Calculated properties

## cadmium gallium oxide (space group P-42m), neutral hydrogen in an interstitial position, 28 atoms/cell
hybrid DFT (HSE06) results
calculated largest E_g near the Fermi energy: 2.789 eV
calculated HOMO-LUMO energy gap ΔE_HL: 0.000 eV
lab value: undoped CdGa2O4 (Fd-3m): band gap 3.5 eV (powder, diffuse reflectance)

## HfSnTe4 (space group Cmc21), Bi substituting for Te (site 4 of 4), 1 in 24
HSE06+D3(BJ) results
energy of substitution: 0.99 eV

## Zr2Sc16As6P9S3 (space group P1), long dopant–dopant distance
r2SCAN+SOC results
average DOS within approximately ±0.4 eV of the Fermi level: 0.266 states/eV per atom

## Tl2HgSiTe4 (space group I-42m)
hybrid DFT (HSE06) results
cell volume per atom: 32.7 Å^3/atom

## Heusler ScNi2Ga, (1 1 0) surface plane, 4.2 Å slab
HSE12s results
remark: doubtful: it includes the strain energy of another functional's geometry
surface energy: 1.36 J m-2

## LaPtI (space group P-3m1)
vdW-DF-cx results
hole effective mass (harmonic mean over directions): 0.569 m_0

## Ni3AgCu2Sn2 (space group Pm)
DFT-PBEsol results
average DOS within approximately ±0.4 eV of the Fermi level: 0.522 states/eV per atom

## SrMg4 (space group I4/m)
rev-vdW-DF2 results
calculated E_g: 0.00 eV

## Y3ZnGa2, (110) surface slab, thickness ≈ 10 Å, Sn substituted for the outermost Ga
DFT (r2SCAN) results
WF: 3.93 eV

## PbCd4S3Se2 (space group C2/m), manganese replacing cadmium (next to 3 S and 3 Se), 1 in every 12 substituted
DFT (r2SCAN) results
energy of substitution: -0.45 eV

## Rb2PdAgF6 (space group I4/mmm), neutral rubidium vacancy, 30-atom simulation cell, with respect to the elemental phases
hybrid DFT (HSE06) results
remark: doubtful: it includes the strain energy of another functional's geometry
E_f: 3.42 eV

## ThRuSi3 (space group I4mm), (1 0 0) surface plane, 4.2 Å slab
DFT-PBEsol results
WF: 4.32 eV